Crystal & Space group & Case & Functional & Remark & Result & lab value \\
\hline
AlB2-type MgB2 & #191 & neutral H interstitial (H_i), 24-atom simulation cell & DFT-PBE & - & density of states N(E) averaged over approximately EF ± 0.4 eV 0.197 states/eV per atom & - \\
orthorhombic ordered Hf0.25Ti0.75Si2 & #21 & substitutional Ga on the Si site (Ga_Si) (site 1 of 3), 1-in-16 replacement & DFT-PBE & - & density of states N(E) averaged over approximately EF ± 0.4 eV 0.382 states/eV per atom & - \\
MgZn2O3 & P3m1 & neutral O vacancy (site 3 of 6), 36-atom cell & HSEsol & - & calculated maximum gap around the Fermi energy 2.044 eV; calculated highest occupied to lowest unoccupied eigenvalue gap 2.044 eV & MgZn2O3 (alloy, P63mc): band gap 3.99 eV (film, optical transmission) \\
monoclinic KSb (010) surface & #14 & 7.1-Å-thick slab & PBE+D3 & - & E_vac − E_VBM 3.13 eV & - \\
B1 ZnO (001) surface & - & 10.7-Å-thick slab & DFT-PBEsol & - & conduction band minimum below the vacuum level 4.42 eV & ZnO (P63mc): electron affinity 4.5 eV \\
tetragonal ordered Hf0.25Zr0.75SiS & #107 & - & DFT (r2SCAN) & - & unit-cell parameter a 5.017 angstrom; lattice parameter c 16.17 angstrom & - \\
3R-WS2 & #160 & - & r²SCAN+rVV10 & - & calculated band gap Eg 1.00 eV & optical gap 2.07 eV (3R) \\
AgAl6 & R-3 & (11-20) surface, 7.5 Å film & revPBE & - & density of states N(E) averaged over approximately EF ± 0.2 eV 0.360 states/eV per atom & - \\
YAlO3 & R-3c & - & DFT (r2SCAN) & - & volume per atom 10.1 Å^3/atom & YAlO3 (P63/mmc): volume 12.34 Å³/atom (diffraction) \\
rhombohedral WSiC2 (11-20) surface & #160 & 9.3-Å-thick slab & DFT-PBEsol & doubtful: it includes the strain energy of another functional's geometry & surface energy 2.20 J/m^2 & - \\
α′-Ag3In & - & substitutional Cd on the Ag site (Cd_Ag), 1-in-24 replacement & DFT (LDA) & - & density of states N(E) averaged over approximately EF ± 0.4 eV 0.300 states/eV per atom & - \\
δ-HfN (001) surface & - & 9.0-Å-thick slab & DFT-PBE & - & work function 1.72 eV & HfN (Fm-3m): work function 3.7 eV \\
trigonal Nb3Mo3Al2C4 & #164 & - & DFT-PBE & doubtful: it includes the strain energy of another functional's geometry & formation energy per atom -0.37 eV/atom & - \\
orthorhombic ordered Ga0.8Al0.2P0.2As0.8 & #44 & - & DFT-PBEsol & - & volume per atom 22.2 Å^3/atom & - \\
orthorhombic ordered Cd0.25Mg0.75Se0.25Te0.75 & #25 & - & PET-MAD-S 1.6 (machine-learned potential) & - & formation energy per atom -1.02 eV/atom & - \\
orthorhombic PdNiGe2 (100) surface & #31 & 3.5-Å-thick slab & DFT (r2SCAN) & - & work function 4.99 eV & - \\